Computed values

At the GGA-PBE level, γ-caesium lead iodide (Pnma, #62) shows a formation energy per atom of -1.04 eV per atom. Experiment gives CsPbI3 (Pnma) a formation enthalpy of -538.9 kJ/mol (solution calorimetry in DMSO).

At the r2SCAN+rVV10 level, actinium osmium iodide (Ac6OsI10) (P-1, #2) shows a magnetic moment of 0.00 μ_B/atom.

According to GGA-PBE, IrBi4Br2 (I4/m) has a ρ of 7.47 g/cm3, a formation energy with respect to competing phases of 21 meV/atom, an atomization energy per atom of 3.17 eV per atom and a N(EF) of 0.34 per eV per atom.

According to r²SCAN, samarium zinc antimonide (SmZnSb2) (P4/nmm, #129) has a volume per atom of 25.3 Å3/atom.

According to PBE+D3, H3OCl5 (Cm, #8) has a formation energy per atom of -0.58 eV per atom.

At the rev-vdW-DF2 level, KAu (potassium auride) (R-3m, #166) shows a ρ of 6.84 g/cm3 and a N(EF) of 0.255 per eV per atom.

At the r2SCANh level, KAs3O4Cl2 (P1, #1) shows a formation energy per atom of -1.34 eV per atom.

According to HSE06, AlP (Cmc21) has a computed smallest direct gap of 2.93 eV. Measurements on AlP (F-43m) find a smallest direct gap of 3.56 eV (300 K).

At the r²SCAN level, layered alpha-lithium metaaluminate shows a formation energy per atom of -2.98 eV per atom. Experimentally, LiAlO2 (phase not stated) has a formation enthalpy of -1188.7 kJ/mol (298 K).

At the HSEsol level, cesium platinum antimonide (Cs2PtSb2) (Cmcm, #63) shows a magnetic moment of 0.13 μ_B/atom.

At the r²SCAN level, V3BC (Cmcm, #63) shows a bulk modulus of 259 GPa.

According to PBEsol+U+V, lanthanum copper rhodium oxide (La2CuRhO6) (R-3, #148) (element: Cu) has an average linear-response Hubbard U of 9.56 eV, a mean linear-response V (metal–ligand) of 1.07 eV and a d-state share of the valence band edge calculated with PBEsol+U+V of 18 %.